Within r2SCAN, NiSn(BO$_3$)$_2$ (R-3) (remark: the magnetic order is undecided) is found to have a largest local moment of 1.70 Bohr magnetons, a magnetic polarization J of 0.00 T and an energy by which FM order is favored over the best competing order of 0.0 meV per magnetic atom.
KGd$_3$O$_2$NI$_3$ (C2/m) was studied in HSEsol, where its largest local moment equals 6.86 Bohr magnetons, its magnetic polarization J equals 0.00 T and its energy by which FM order is favored over the best competing order equals -4 meV per magnetic atom.
gadolinium oxycarbonate (Gd$_2$O$_2$(CO$_3$)) (Pnma) was studied in r2SCAN, where its largest local moment equals 6.87 Bohr magnetons, its magnetic polarization J equals 0.00 T and its energy by which FM order is favored over the best competing order equals -3 meV per magnetic atom.
Ba$_2$Gd$_5$Sb$_3$Te$_4$ (P3m1) was studied in r2SCAN (remark: the magnetic order is undecided), where its largest local moment equals 7.36 Bohr magnetons, its magnetic polarization J equals 0.19 T, its magnitude of the spin polarization at the Fermi level equals 6 % and its energy by which FM order is favored over the best competing order equals -11 meV per magnetic atom.
CoNi (R-3m) was studied in r2SCAN, where its largest local moment equals 1.95 Bohr magnetons, its magnetic polarization J equals 1.41 T, its magnitude of the spin polarization at the Fermi level equals 77 % and its energy by which FM order is favored over the best competing order equals 23 meV per magnetic atom. Measurements on CoNi (Fm-3m) find an ordered moment of 1.8 μB (for Co, neutron diffraction) and a saturation moment per atom of 1.2 μB (extrapolated to 0 K and infinite field, magnetic induction).
hcp holmium (P6$_3$/mmc) was studied in r2SCAN (remark: 4f moments left out; the magnetic order is undecided), where its largest local moment equals 0.34 Bohr magnetons, its magnetic polarization J equals 0.22 T, its magnitude of the spin polarization at the Fermi level equals 1 % and its energy by which FM order is favored over the best competing order equals 3.6 meV per magnetic atom. As measured, it has an ordered moment of 9.7 μB (for Ho, approximate, conical structure, neutron diffraction) and a saturation magnetisation of 3.7 T.
Within r2SCAN+rVV10, CsSc$_4$Zr$_3$N$_8$ (P-6m2) is found to have a largest local moment of 0.21 Bohr magnetons, a magnetic polarization J of 0.00 T and an energy by which FM order is favored over the best competing order of -7.8 meV per magnetic atom.
Zr25Pd3Ge12 (I4/mcm) was studied in r2SCAN (remark: the magnetic order is undecided), where its largest local moment equals 0.34 Bohr magnetons, its magnetic polarization J equals 0.09 T, its magnitude of the spin polarization at the Fermi level equals 1 % and its energy by which FM order is favored over the best competing order equals 0.0 meV per magnetic atom.
Pt$_2$MnAl (P4/mmm) was studied in r2SCAN, where its largest local moment equals 3.97 Bohr magnetons, its magnetic polarization J equals 0.00 T, its magnitude of the spin polarization at the Fermi level equals 0.00 % and its energy by which FM order is favored over the best competing order equals -131 meV per magnetic atom.
V3Mo2Re4N8 (P31m) was studied in r2SCAN, where its largest local moment equals 0.10 Bohr magnetons, its magnetic polarization J equals 0.02 T and its magnitude of the spin polarization at the Fermi level equals 6 %.
Within r2SCAN+rVV10, Ni23Ge6Se4 (Amm2) is found to have a largest local moment of 0.20 Bohr magnetons, a magnetic polarization J of 0.00 T and a magnitude of the spin polarization at the Fermi level of 0.00 %.
Within r2SCAN+U, Mg$_2$Ni$_2$Ta$_2$O$_9$ (P3c1) is found to have a largest local moment of 1.70 Bohr magnetons, a magnetic polarization J of 0.00 T and an energy by which FM order is favored over the best competing order of -5 meV per magnetic atom.
TiTaPd$_6$ (P6$_3$/mmc) was studied in r2SCAN, where its largest local moment equals 0.31 Bohr magnetons, its magnetic polarization J equals 0.03 T, its magnitude of the spin polarization at the Fermi level equals 11 % and its energy by which FM order is favored over the best competing order equals 5.7 meV per magnetic atom.
Ba$_6$Mg$_{23}$ (Fm-3m) was studied in PBEsol (remark: the magnetic order is undecided), where its largest local moment equals 0.03 Bohr magnetons, its magnetic polarization J equals 0.01 T and its magnitude of the spin polarization at the Fermi level equals 0.00 %.
Within r2SCAN, D019 Fe$_3$Sn is found to have a largest local moment of 2.78 Bohr magnetons, a magnetic polarization J of 1.64 T, a magnitude of the spin polarization at the Fermi level of 33 % and an energy by which FM order is favored over the best competing order of 49 meV per magnetic atom. Measurements on it find an ordered moment of 2.27 μB (single crystal, for Fe, 2 K, SQUID saturation magnetisation per Fe) and a saturation magnetisation of 1.48 T (300 K).
Within r2SCAN, BaLa$_{12}$Mn$_3$Al$_4$S$_{28}$ (P3) (remark: the magnetic order is undecided) is found to have a largest local moment of 4.29 Bohr magnetons, a magnetic polarization J of 0.05 T and an energy by which FM order is favored over the best competing order of -73 meV per magnetic atom.